Simulation summary

Compound & Symmetry & System & Theory & Calculated bandgap energy [eV] & experiment \\
\hline
HfZrS4 & C2/m & ultrathin sheet, 2 layers & HSE06 & 1.8 & - \\
Au & - & (001) thin film, about 10 Å thick, with Cu for the outermost Au & LDA & 0.0 & - \\
A-type Y2O3 & P-3m1 & (0001) face, 5.9 Å film & PBE & 3.8 & bulk Y2O3 (Ia-3): band gap 5.6 eV (approximate) \\
In4AlSb5 & Cm & - & HSE06 & 0.6 & - \\
KF & Fm-3m & (001) surface, 21.3 Å film & HSE06 & 6.7 & bulk KF (NaCl structure, Fm-3m): band gap 11.0 eV (approximate value) \\
zinc-blende AlAs & - & - & vdW-DF & 1.6 & band gap 2.16 eV (298 K) \\
NaAlSi & P4/nmm & (100) surface, 16.4 Å film & RPBE & 0.0 & bulk NaAlSi (P4/nmm): band gap 0 eV (a metal, no gap) \\
delta-GaSe & - & ultrathin sheet, 2 layers & GLLB-SC & 2.5 & GaSe (P63mc): band gap 3.0 eV (film, 2 layers, 77 K, scanning tunnelling spectroscopy) \\
InGa2AlP4 & Cm & (010) surface, 5.9 Å film & PBEsol & 1.1 & - \\
In3PAsSb & Imm2 & (100) face, 10.9 Å film & HSE06 & 1.2 & - \\
Hf2P2S & P-3m1 & (10-11) face, 12.4 Å film & WC & 0.0 & - \\
PbFCl-type BaHCl & - & - & HSE06 & 4.6 & - \\